Calculated properties

r²SCAN gives TaNiSi in P-62m a density of 11.12 g/cm3, a signed distance to the hull of all other phases (positive above) of 103 meV per atom, a cohesive energy (E_coh) of 6.37 eV per atom and a DOS(E_F) of 0.72 per eV per atom.
PBE gives CrMnLiF₆ in R3, #146 a net magnetic moment μ of 0.00 μB per atom. In the lab, CrMnLiF6 (phase not stated) shows a saturation moment per atom of 0.456 μB (4.2 K).
r2SCAN+U gives Cs2NaFeF6 in Fm-3m a mean atomic volume of 16.6 Å³ per atom. In experiments on Cs2NaFeF6 (Fm-3m), the volume is 16.68 Å³/atom (diffraction).
r2SCAN+U predicts that MnRa₂SiO₆ in P3̄m1, #164 has a ΔH_f of -2.77 eV per atom.
r²SCAN gives Y₂Sr₃Si₃O₁₂ in Ia3̄d, #230 a density of 4.49 g/cm3, a signed distance to the hull of all other phases (positive above) of 19 meV per atom and a cohesive energy (E_coh) of 6.50 eV per atom.
HSE06 predicts that PbCN2 in Pnma has a calculated electronic band gap of 2.51 eV.
r2SCAN+U predicts that Ni9O10 in P-1 has a mean atomic volume of 9.5 Å³ per atom.
DD-r2SCANH with spin-orbit coupling gives HfLiRbF₆ in F4̄3m, #216 a calculated electronic band gap of 13.66 eV.
r2SCAN with independent particles and HSE06's gap, at long wavelengths gives Cs2ScAlS4 in C2/c (gap: HSE06, wavelength: 589, thickness: 500) an independent-particle refractive index in the long-wavelength limit of 1.97 and a long-wavelength birefringence in the independent-particle approximation of 0.018.
r2SCAN+rVV10 predicts that GdNa₂KBr₆ in P2₁, #4 has a theoretical Na capacity of the first oxidation plateau of 74 mAh/g and a theoretical Na capacity of the first reduction plateau of 19 mAh/g.
r2SCAN+rVV10 predicts that PtPb₂I₆ in C2/m, #12 has a density of 6.09 g/cm3, a signed distance to the hull of all other phases (positive above) of 91 meV per atom and a cohesive energy (E_coh) of 2.79 eV per atom.
the learned potential PET-MAD, at its own relaxed structure and not DFT's predicts that BePt₃Y₂ in R3̄m, #166 has a mean atomic volume of the MLFF-optimized structure of 17.40 Å³ per atom, a MLIP formation energy (MLIP-relaxed structures) of -1.076 eV per atom and a ML-potential decomposition energy (negative if stable, all structures relaxed with the same potential) of 133 meV per atom.
PBE0 predicts that dolomite CaMgC₂O₆ in R3̄, #148 has a ΔH_f of -2.25 eV per atom. Measurements on CaMgC2O6 (R-3) find a formation enthalpy of -2326.3 kJ/mol (298.15 K).
r²SCAN predicts that RhMnZnO₄ in Imma, #74 has a calculated electronic band gap of 0.35 eV.
HSE06 with spin-orbit coupling predicts that ordered LiIn₀.₅Ga₀.₅Te₂ in I4̄, #82 has a calculated electronic band gap of 2.27 eV.
r²SCAN gives CdMn₃CsAs₃ in P222₁, #17 a largest atomic magnetic moment of 4.15 μ_B, a net magnetization of 0.00 T and a FM stabilisation energy against the most favourable competing order of -320 meV per magnetic atom.
RPBE gives YB₁₂ in Fm3̄m, #225 (compare: mixture) a V_RPBE of 8.24 Å³ per atom and a ΔE_f (RPBE) of -0.244 eV per atom. Experiment gives YB12 (Fm-3m) a volume of 8.11 Å³/atom (diffraction).
r²SCAN predicts that KPt4B4 in I4/m has a calculated electronic band gap of 0.00 eV.
r2SCAN+U gives AgVF7 in P21/m a net magnetic moment μ of 0.00 μB per atom.
PBE predicts that NiTbGe₂ in Cmcm, #63 has a shear modulus of elasticity of 42.4 GPa and a Young's modulus (Y) of 111 GPa.
r²SCAN predicts that Tl₈Pt₉Na₂ in P6/mmm, #191 has a ΔH_f of -0.17 eV per atom.
r²SCAN predicts that CsCrCl3 in I4/mcm has a largest atomic magnetic moment of 3.52 μ_B, a net magnetization of 0.36 T, a modulus of the electron spin polarization P(E_F) of 100 % and a FM stabilisation energy against the most favourable competing order of 11.3 meV per magnetic atom. Experiment gives CsCrCl3 (phase not stated) an ordered moment of 3.2 μB (for Cr, neutron diffraction).
PBE gives TlK₃O₃ in C2/m, #12 a density of 4.09 g/cm3, a signed distance to the hull of all other phases (positive above) of 15 meV per atom and a cohesive energy (E_coh) of 3.09 eV per atom.
HSE06 predicts that Ag₃AsS₄ in I4̄2m, #121 has a calculated electronic band gap of 1.60 eV.
r²SCAN gives CaPtC₂N₂ in Immm, #71 a density of 4.66 g/cm3, a signed distance to the hull of all other phases (positive above) of 237 meV per atom and a cohesive energy (E_coh) of 5.87 eV per atom.
r2SCAN+rVV10 gives BaCu2O3 in I41/amd a density of 5.85 g/cm3, a signed distance to the hull of all other phases (positive above) of -2 meV per atom and a cohesive energy (E_coh) of 4.72 eV per atom.
r²SCAN predicts that Pt₈Y₇As₅ in P4/mmm, #123 has a density of 10.47 g/cm3, a cohesive energy (E_coh) of 5.75 eV per atom and a DOS(E_F) of 0.19 per eV per atom.
r2SCAN+rVV10 predicts that Li3In2I5 in C2/m has a ΔH_f of -1.00 eV per atom.
PBE gives Y2Fe3Ir in R-3m a net magnetic moment μ of 1.04 μB per atom.
r²SCAN predicts that Mn3Zn2Al in P-3m1 has a net magnetic moment μ of 0.54 μB per atom.
PBE predicts that Fe₃Mn in P6₃/mmc, #194 has a net magnetic moment μ of 0.14 μB per atom.
r²SCAN predicts that CdRbBrCl₂ in Imma, #74 has a ΔH_f of -1.65 eV per atom.